aluminium monoxycarbide [No. 166], +3% biaxial strain in the (11-20) plane, other dimensions held by DFT-HSE06 → calculated band gap 1.38 eV
delafossite copper(I) gallium oxide [No. 166], at 10 GPa by r2SCANh → calculated band gap 2.39 eV [observed: CuGaO2 (R-3m) at ambient pressure: band gap = 2.55 eV (powder, optical absorption)]
indium monobromide [No. 63], on the lattice of InI by DFT-HSE06 → calculated band gap 2.38 eV [observed: unstrained InBr (Cmcm): band gap = 2.13 eV (single crystal, 2 K, wavelength-modulated absorption)]
CaFe2Si2 [No. 139], +2% uniaxial strain along [100] by DFT (LDA) → calculated band gap 0.00 eV
K2BaSnI6 [R3], +1.6% uniaxial strain along [11-20], other dimensions held by r2SCAN+D3(BJ)+SOC → calculated band gap 2.96 eV
manganese aluminum germanide [No. 107] by DFT-HSE06 → calculated band gap 1.83 eV [observed: MnAlGe (P4/nmm): band gap = 0 eV (metallic, no gap)]
Li2PbGeS4 [No. 121] by DFT (LDA) → calculated band gap 2.05 eV [observed: band gap = 2.41 eV (tetragonal)]
cubic potassium tantalum oxide by ωB97X → calculated band gap 8.52 eV [observed: band gap = 3.5 eV (n-type)]
Pb2Ga2O5 [No. 46] by WC → calculated band gap 0.81 eV
ordered In0.5Ga0.5S [No. 11] by DFT-r2SCAN → calculated band gap 1.18 eV
MgSc2GeO6 [No. 148] by AM05 → calculated band gap 4.69 eV
CsKAg2ZrS4 [No. 3], +2.4% biaxial strain in the (010) plane by DD-RSH-CAM → calculated band gap 3.76 eV
YPd4CuGa2 [No. 123] by DFT-HSE06 → calculated band gap 0.00 eV
Cu2HgGeTe2SSe [No. 8] by DFT-HSE06 (remark: doubtful) → calculated band gap 0.51 eV
InAl2P2As [No. 44] by DFT-PBEsol → calculated band gap 1.14 eV
Cs2HgTe2 [No. 139] by GW (G0W0@PBEsol) → calculated band gap 3.14 eV